Computed values

Crystal & Symmetry & Theory & Remark & Result & measured \\
\hline
Ba3 Ge5 Na1 & No. 43 & HSE06 hybrid DFT & - & volume per atom 29 Å³ per atom & - \\
Cu1 Li1 Mn3 Se4 & No. 215 & HSE06 hybrid DFT & - & calculated Eg 3.0 eV & - \\
Mn5P2Te2 & P-3m1 & HSE06 hybrid DFT & - & calculated Eg 0.7 eV & - \\
luzonite Cu3AsS4 & - & r2SCAN meta-GGA & - & B0 82 GPa & - \\
ferrosilite (FeSiO3) & No. 61 & r2SCAN+U+rVV10 & - & max. atomic moment 3.47 μB; magnetisation μ0M 0.00 T; min(E_non-FM) − EFM -2 meV per magnetic atom & - \\
Ti2MoC3 & Pnma & PBEsol with the coupling to phonons & - & linear specific heat coefficient 9.38 mJ/(mol K²) & - \\
Ge2 Si1 Sr2 & No. 71 & r2SCAN meta-GGA & - & net magnetic moment μ 0.0 μB/atom & - \\
C1 Ca1 I1 & No. 12 & HSE06 hybrid DFT & - & calculated Eg 3.2 eV & - \\
Ni3 P3 V1 & No. 55 & r2SCAN+rVV10 & - & max. atomic moment 1.02 μB; magnetisation μ0M 0.00 T; modulus of the electron spin polarization P(EF) 0.00 %; min(E_non-FM) − EFM -39 meV per magnetic atom & - \\
Ge2 O6 Ti1 & No. 136 & r2SCAN+U & - & formation energy per atom -2.4 eV/atom & - \\
O1 Sc4 & No. 64 & r2SCAN meta-GGA & the magnetic order is undecided & max. atomic moment 0.23 μB; magnetisation μ0M 0.30 T; modulus of the electron spin polarization P(EF) 50 %; min(E_non-FM) − EFM 3 meV per magnetic atom & - \\
Al6 Cu1 Os3 & No. 123 & r2SCAN meta-GGA & - & B0 198 GPa & - \\
Au6 Ti1 & No. 12 & r2SCAN meta-GGA & - & volume per atom 17 Å³ per atom & - \\
Hf1 In1 P1 Se6 & No. 2 & r2SCAN+rVV10 & - & formation energy per atom -0.7 eV/atom & - \\
Hg3 Mg1 O4 & No. 2 & r2SCAN+rVV10 & - & ρ_calc 9.89 g/cm³; atomisation energy per atom 3.00 eV/atom & - \\
TiSn3O5 & P2/c & r2SCAN+rVV10 & - & volume per atom 15 Å³ per atom & - \\
AgSc2O2(PO4) & Pna21 & r2SCAN+rVV10 & - & ρ_calc 4.64 g/cm³; energy relative to competing phases 76 meV/atom; atomisation energy per atom 6.09 eV/atom & - \\
MnPd & P4/mmm & r2SCAN meta-GGA & - & ρ_calc 9.02 g/cm³; energy relative to competing phases 155 meV/atom; atomisation energy per atom 4.05 eV/atom; N(EF) 0.25 per eV per atom & - \\
Cr1 Ge2 O6 & No. 43 & r2SCAN+U & - & ρ_calc 5.78 g/cm³; energy relative to competing phases 21 meV/atom & - \\
NaCuO2 & Cmcm & r2SCAN+U & - & volume per atom 13 Å³ per atom & NaCuO2 (C2/m): volume = 11.44 Å³/atom (diffraction) \\
Cu3 S1 Se3 Ta1 & No. 160 & r2SCAN meta-GGA & - & formation energy per atom -0.6 eV/atom & - \\
B2 Mn1 O8 Si2 & No. 163 & r2SCAN+U & the magnetic order is undecided & max. atomic moment 4.38 μB; magnetisation μ0M 0.45 T; min(E_non-FM) − EFM 0.0 meV per magnetic atom & - \\
Cu5 O4 & No. 47 & r2SCAN+U & - & formation energy per atom -0.7 eV/atom & - \\
Ba3 Mo1 O1 Se4 & No. 2 & r2SCAN meta-GGA & - & volume per atom 30 Å³ per atom & - \\